- rhombohedral AgGaSe₂ (space group R3̄m, rhombohedral), keeping the AgInSe₂ lattice: r2SCAN (remark: without LO-TO splitting) highest phonon wavenumber at q = 0 (without LO–TO splitting) 182 cm⁻¹; vs lab value: unstrained AgGaSe2 (I-42d): highest zone-centre phonon = 254.8 cm⁻¹ (Raman scattering)
- hexagonal Al₃Cu₂Y (space group P6/mmm, hexagonal), [0001]–[112̄0] shear strain: +1.5%: MACE-MPA-0 (machine-learned potential) (remark: without LO-TO splitting) highest phonon wavenumber at q = 0 (without LO–TO splitting) 416 cm⁻¹
- monoclinic O₂Si (space group C2, monoclinic), under biaxial strain of -2.4% in the (010) plane: r2SCAN (remark: without LO-TO splitting) highest phonon wavenumber at q = 0 (without LO–TO splitting) 1228 cm⁻¹; vs lab value: unstrained O2Si (rutile (stishovite), P42/mnm): highest zone-centre phonon = 967 cm⁻¹ (Raman scattering)
- trigonal AlInNSb (space group P3m1, trigonal): PET-OMat-S (machine-learned potential) (remark: without LO-TO splitting) highest phonon wavenumber at q = 0 (without LO–TO splitting) 642 cm⁻¹